crystal	symmetry	system	theory	remark	result	experimental value
δ′-NbN	-	under uniaxial strain of +1% in the [0001] direction	PBEsol	-	mean transverse strain -0.209 %	-
ordered In0.5Ga0.5S0.25Se0.75	P3m1	biaxially strained by -3% in the (0001) plane	PBE+D3(BJ)	-	electron effective mass 0.13 m_e	-
YAl2N3	P3m1	-	MS2	-	volume 12.7 Å³/atom	-
B13Ge2	R-3m	-	PBE	-	bulk modulus 151 GPa	-
diamond (C)	-	under 6 GPa pressure	r2SCAN	-	volume 5.6 Å³/atom	C (Fd-3m) at ambient pressure: volume = 5.67 Å³/atom (diffraction)
ordered Hf0.5Zr0.5Mo2N3	P312	biaxially strained by +0.5% in the (0001) plane	PET-OMAD-S (machine-learned potential)	-	volume 10.5 Å³/atom	-
Mn2NCl	Pm	-	PBEsol	-	density of states within about 0.4 eV of the Fermi level 0.523 states/eV per atom	-
ordered W0.5Mo0.5N	P-3m1	biaxially strained by +2.4% in the (0001) plane	PBE	-	density of states within about 0.2 eV of the Fermi level 0.444 states/eV per atom; mean Fermi velocity 7.141 10⁵ m/s	-
NaBiZr2O6	R3	-	r2SCAN	-	volume 13.7 Å³/atom	-
NaPF4	Cmcm	-	SevenNet-0+D3(BJ) (machine-learned potential)	-	formation energy -2.33 eV/atom	-
CsCl-type IrAl	-	-	LDA	doubtful	density of states within about 0.2 eV of the Fermi level 0.231 states/eV per atom	-
ZrSnTe4	P2/m	-	LDA	doubtful: it includes the strain energy of another functional's geometry	formation energy -0.43 eV/atom	-
CdI2-type RhTe2	-	-	PBE	-	density of states within about 0.2 eV of the Fermi level 0.566 states/eV per atom; mean Fermi velocity 5.979 10⁵ m/s; Drude plasma energy (mean over directions) 5.040 eV; Drude plasma energy (in the basal plane) 5.504 eV; Drude plasma energy (along c) 3.951 eV; resistivity times mean free path, ρλ (mean over directions) 13.11 10⁻¹⁶ Ω m²	-
ordered Mg0.5Zn0.5O	R-3m	-	SevenNet-l3i5 (machine-learned potential)	-	energy relative to the C2/m structure 2.27 meV/atom	-
Cs2O	R-3m	-	revPBE+D3(BJ)	doubtful: it relaxed to a cell whose proportions differ from the given one's by over 8%	computed band gap 1.05 eV	band gap = 2.0 eV
ordered W0.5Mo0.5S1.25Se0.75	P3m1	biaxially strained by +3% in the (0001) plane	PBE+D3(BJ)	-	lattice constant a 3.294 Å; lattice constant c 24.41 Å; density 6.926 g/cm³; mean distance to the nearest neighbour 2.468 Å; shortest distance from S to its first shell of neighbours 2.430 Å; longest distance from S to its first shell of neighbours 2.435 Å	-